We ran PET-OMAD-S (machine-learned potential) on Ti6In6P2N in C2/m and found that its volume is 18.4 Å³/atom.
We ran LAK on bcc Ta and found that its volume is 19.0 Å³/atom. In experiments on it, the volume is 18.01 Å³/atom (diffraction).
When Ta2Nb5 in I4/mmm is calculated with r²SCAN+D3(BJ)+SOC, the volume is 17.7 Å³/atom.
We ran r²SCAN+D3(BJ) on WReS₄ in Cm and found that its volume is 17.8 Å³/atom.
When SrPd₂As₄ in I4/mmm is calculated with MACE-MPA-0 (machine-learned potential), the volume is 23.9 Å³/atom.
When BaIrGeO₆ in P312 is calculated with r2SCAN meta-GGA (remark: not the ground state), the volume is 14.6 Å³/atom.
We ran r2SCAN meta-GGA on Ag₇PdAl in Imm2 and found that its volume is 16.7 Å³/atom.
When La4Ru4AlGa in C2 is calculated with r²SCAN+SOC, the volume is 22.1 Å³/atom.
We ran DFT (PBEsol) on AcCuF6 in R-3m and found that its volume is 12.5 Å³/atom.
When HfSnTaSe₆ in R3 is calculated with r²SCAN+D3(BJ), the volume is 25.3 Å³/atom.
We ran TM on Cu₃NiTe₂Se₂ in Cmm2 and found that its volume is 20.4 Å³/atom.
When ScCoRhSn in Pmmm is calculated with MACE-MPA-0 (machine-learned potential), the volume is 15.9 Å³/atom.
When In₂HfCl₂Br₄ in C2/m is calculated with r2SCAN meta-GGA, the volume is 31.4 Å³/atom.
We ran DFT (PBEsol) on La₈Pt₅AuPb₂ in Fmm2 and found that its volume is 26.6 Å³/atom.
When ThTlTe2Br in P21/m is calculated with PET-OMat-S (machine-learned potential), the volume is 41.2 Å³/atom.
We ran r2SCAN meta-GGA on Ti5MoSi4 in P4/m and found that its volume is 14.9 Å³/atom.
We ran DFT (PBEsol) on AgCu3 in R-3m and found that its volume is 12.8 Å³/atom.
We ran MACE-MPA-0 (machine-learned potential) on Ta6Nb6PdPt3 in R3 and found that its volume is 17.3 Å³/atom.
We ran r2SCAN meta-GGA on Sc₄As₂SbSe in P2/m and found that its volume is 21.8 Å³/atom.
We ran HSE06 hybrid DFT on HfTi₃Ni₄Ga₂Bi₂ in C2 and found that its volume is 16.9 Å³/atom.
We ran r2SCAN meta-GGA on Zr₅Se₃S in Cm and found that its volume is 21.8 Å³/atom.
When Cs2Au4AsP in Amm2 is calculated with HSE06 hybrid DFT, the volume is 33.5 Å³/atom.
We ran r2SCAN meta-GGA on Rb₂NaRuF₆ in Fm3̄m and found that its volume is 15.3 Å³/atom.
When FeCoB in Ima2 is calculated with DFT (PBEsol), the volume is 8.5 Å³/atom.